Calculated properties

PBE predicts that L12 GeNi3 (space group Pm-3m) has a softest optical mode frequency at q = 0 (negative if unstable) of 159.2 cm⁻¹. PET-OMat-S (machine-learned potential) predicts that yellow-phase caesium tin iodide has a mean atomic volume of 47.3 Å³ per atom. Experiment gives it a volume of 43.59 Å³/atom (300 K, diffraction). PBE gives hafnium(IV) silicate (space group Cmmm) ([010], [100] shear strain component = +4.5%) a m_h* (harmonic average over directions) of 1.963 m_e, a strain-induced change in total energy of 4.681 meV per atom and a shear stress τ of 3.222 GPa. PET-MAD-S 1.6 (machine-learned potential) predicts that Bi4Si3O12 (space group I-43d) (-1.6% uniaxial strain along [001]) has a mean atomic volume of 14.2 Å³ per atom. In the lab, unstrained Bi4Si3O12 (I-43d) shows a volume of 14.38 Å³/atom (diffraction).